Computed values

ScCu₄Zn (F-43m) by PET-OMat-S (machine-learned potential) -> G_VRH 50.50 GPa, E_VRH 131.6 GPa, elastic constant C11 165.9 GPa, elastic constant C12 83.67 GPa, elastic constant C44 57.93 GPa, isotropic Poisson ratio (VRH) 0.303
Ba₃SiSe₅ (I4/mcm) by mBEEF -> average electron effective mass 0.54 m_e
Ca₂CdBi₂ (Cmc2₁) by PET-OMat-S (machine-learned potential) -> G_VRH 17.01 GPa, E_VRH 42.68 GPa, isotropic Poisson ratio (VRH) 0.255, polycrystalline longitudinal sound velocity 2.857 km s⁻¹, polycrystalline transverse sound velocity 1.638 km s⁻¹, Θ_D (elastic) 170.7 K
B2 CoGa (Pm-3m) by HSE06 -> density of electronic states g(E) within roughly 0.4 eV on either side of the Fermi level 0.333 states/eV per atom
AsPO₄ (Cmcm) by LDA (remark: doubtful: it relaxed to a cell whose proportions differ from the given one's by over 8%) -> average volume per atom 12.0 Å³/atom [measured: AsPO4 (Pnma): volume = 12.71 Å³/atom (diffraction)]
Cd₅STe₄ (I-4m2) by PBEsol -> incompressibility 45 GPa
AgGaO2 (I-42d) by HSE06 -> average volume per atom 13.7 Å³/atom [measured: AgGaO2 (Pna21): volume = 13.59 Å³/atom (293 K, diffraction)]
Sc₂WN₄ (Fddd) by PBEsol -> heat of formation -1.22 eV atom⁻¹
Sb2Al3N5 (I-4m2), at 3 GPa by HSE06 -> computed VBM–CBM gap 0.00 eV
KAuO (I4/mmm) by r2SCAN+rVV10 -> heat of formation -0.95 eV atom⁻¹
Na3AgI3Br (Pm-3m) by LDA -> computed minimum direct band gap 1.700 eV
Li₄HF₃ (Pm-3m) by PET-MAD-S 1.6 (machine-learned potential) -> G_VRH 52.35 GPa, E_VRH 123.3 GPa, elastic constant C11 120.0 GPa, elastic constant C12 35.48 GPa, elastic constant C44 60.39 GPa, isotropic Poisson ratio (VRH) 0.177
Bi₂O₂ClBr (P4mm) by PBEsol (remark: without LO-TO splitting) -> top zone-centre optical mode 465 cm-1
LiYF₄ (YLF) (P4/mmm) by PET-MAD-S 1.6 (machine-learned potential) -> wavenumber of the lowest-lying optical phonon at the Brillouin zone centre (negative if imaginary) -36.97 cm-1
In3BP3As (R3m) by optB86b-vdW (remark: doubtful: it includes the strain energy of another functional's geometry) -> heat of formation 0.09 eV atom⁻¹
rutile TiO2 (P42/mnm) by HSE12s -> computed VBM–CBM gap 3.79 eV [measured: band gap = 3.0 eV (rutile, bulk)]
CdSiCl₆ (R-3) by PBEsol -> average electron effective mass 0.45 m_e
SnZrI₅Cl (P1) by CAM-B3LYP (remark: doubtful: this method may have relaxed the cell to another structure than the given one) -> maximum phonon frequency at Γ (simulation cell) 354.0 cm-1, energy of mixing ΔE_mix (reference states: SnZrCl₆ and SnZrI₆, both in space group R-3) -13.76 meV atom⁻¹
PbGe3Si6 (Imm2) by PET-OMAD-S (machine-learned potential) (remark: without LO-TO splitting) -> top zone-centre optical mode 470 cm-1
Mg2SeTe (R-3m) by PBEsol -> average volume per atom 22.9 Å³/atom
TaPt₂ (Cmcm) by r2SCAN -> density of electronic states g(E) within roughly 0.2 eV on either side of the Fermi level 0.357 states/eV per atom, Drude ħω_p (rms average over x, y and z) 4.364 eV, direction-averaged resistivity scaling figure of merit (ρ_0λ) 15.75 10⁻¹⁶ Ω m², energy relative to the I4/mmm phase -3.01 meV atom⁻¹
V₂MoRu (Fm-3m) by HSE06 -> computed VBM–CBM gap 0.00 eV
CaBr₂Cl₂ (P-1) by rVV10 (remark: doubtful: it includes the strain energy of another functional's geometry) -> energy of mixing ΔE_mix (reference states: CaCl₄ and CaBr₄, both in space group P-1) -6.652 meV atom⁻¹
HfIrCu (Cmcm), -0.75% biaxial strain in the (010) plane by r2SCAN+rVV10 -> average volume per atom 15.8 Å³/atom
MgCdHg3S5 (R3m), -4.5% biaxial strain in the (10-10) plane, other dimensions held by BEEF-vdW -> E_strained − E_unstrained 40.60 meV atom⁻¹, mean biaxial stress (tension positive) -5.762 GPa
CoNi₃Mn₂ (P3m1) by PBEsol -> incompressibility 254 GPa
Ti₂Au₂C (R-3m) by r2SCAN -> average volume per atom 14.7 Å³/atom
InGa₃P₃Bi (R3m) by PBEsol -> density of electronic states g(E) within roughly 0.2 eV on either side of the Fermi level 0.372 states/eV per atom
NbMo₄Si (Amm2), +1% uniaxial deformation along [001] by BEEF-vdW -> average volume per atom 15.7 Å³/atom
Mg₂AlGaAs₂O₂ (Pc) by r2SCAN -> heat of formation -1.52 eV atom⁻¹
FeAlH6 (R-3) by HSE03 (remark: without LO-TO splitting) -> top zone-centre optical mode 2075 cm-1
BiSBr (P21/m), -1.6% biaxial strain in the (100) plane by HSE06+D3 -> computed VBM–CBM gap 2.18 eV [measured: unstrained BiSBr (SbSI type, Pnma): band gap = 1.88 eV]